Simulation summary

PrNiGe (space group I41md) by r2SCAN -> root-mean-square Fermi speed ⟨v_F²⟩^(1/2) 3.02 10⁵ m/s, a-axis plasma energy ħω_p 3.18 eV, plasma frequency along the b axis 3.18 eV, Drude plasma frequency for E ∥ c 2.90 eV
Ag8Zn2Ga(112) slab (space group C2/m) by RPBE (remark: on (112), nearest to Zn) -> Ea(O2(g) dissociative adsorption, RPBE) 0.06 eV
MnFe3Al4 (space group Im-3m) by PBEsol -> compression modulus 178 GPa
Nb2C (space group Pnma), (102) surface by r2SCAN -> γ_surf 3.14 J m-2
AgZn2AlTe4 (space group I-42m) by r²SCAN+rVV10 -> Wulff shape elongation 1, flatness of the Wulff polyhedron 1.023, surface area fraction of the dominant form on the equilibrium crystal shape 52 %, weighted surface energy of the Wulff shape 0.45 J m-2, E_form (5 nm NP) -0.353 eV/atom, particle sphericity from the Wulff construction 0.93
Cu3O2(BO3) (space group P21/c), (10-1) surface plane by r2SCAN -> r²SCAN ΔE_ads(Cl) -0.75 eV
TiN by r²SCAN+rVV10 -> shear modulus G 206 GPa, Young's modulus 503 GPa [experiment: shear modulus = 173 GPa (Brillouin scattering), Young's modulus = 345 GPa]
ilmenite NiTiO3 (space group R-3) by r²SCAN+U -> atomic volume 10.1 Å³ per atom [experiment: volume = 10.08 Å³/atom (diffraction)]
Ni3Sb (space group Pm-3m) by r2SCAN -> atomic volume 12.6 Å³ per atom [experiment: Ni3Sb (Pmmn): volume = 13.02 Å³/atom (diffraction)]
Ta54O (space group P-4m2), spin-paired calculation by r2SCAN -> density ρ 16.51 g/cm^3, cohesive energy (E_coh) 7.92 eV/atom, D(EF) 1.125 per eV per atom
Tl3Mg2F7 (space group I4/mmm) by r2SCAN -> density ρ 7.24 g/cm^3, E_compound − E_competing phases 0 meV/atom, cohesive energy (E_coh) 4.19 eV/atom
YSeF (space group Cmcm) by r2SCAN -> shear modulus G 25 GPa, Young's modulus 66 GPa